Crystal  Space group  System  Method  V/N [Å³/atom]  measured
SnZrCa₂O₆  I4/m, tetragonal  -  DFT (r2SCAN)  13  -
Mo₃WS₈  Cmcm, orthorhombic  -  PBE+D3(BJ)  17  -
Ta₂LiNaO₆  Cmmm, orthorhombic  -  DFT (PBEsol)  12  -
Zn₅Mg₃O₈  Pm, monoclinic  -  DFT (PBEsol)  12  -
AlYSc₂O₆  R3, rhombohedral  -  MACE-MPA-0+D3(BJ) (machine-learned potential)  11  -
ZrHf₃O₈  Pmm2, orthorhombic  biaxial ε∥ = -0.8%, (001) plane  PET-OMat-S (machine-learned potential)  11  -
Nb₂TaK₃O₉  Cm, monoclinic  biaxial ε∥ = +2%, (001) plane  DFT (PBEsol)  13  -
Zn₂HgS₃  P3m1, trigonal  -  PET-MAD-S 1.6 (machine-learned potential)  22  -
SrNaP  P6̄2m, hexagonal  biaxial ε∥ = -0.5%, (0001) plane  PET-MAD-S 1.6 (machine-learned potential)  25  -
AlGa3O6  Cm  -1% biaxial strain in the (010) plane  PET-OMAD-S (machine-learned potential)  10  -
AlTaTi₂C₂  P6₃/mmc, hexagonal  biaxial ε∥ = -3.6%, (0001) plane  PET-OMat-S (machine-learned potential)  12  -
AlBAs₂  I2₁2₁2₁, orthorhombic  -1% uniaxial strain parallel to [001]  DFT (r2SCAN)  18  -
PtAu  R-3m  +0.8% biaxial strain in the (0001) plane  EAM (force field)  17  -
antiperovskite Sc₃BPb  -  -  DFT (LDA)  19  volume 19.75 Å³/atom (diffraction)
CrScSr₂O₅  Ima2, orthorhombic  -  PBE+U  15  -
PbSi₂C₂Sn  Imm2, orthorhombic  -  DFT (PBEsol)  18  -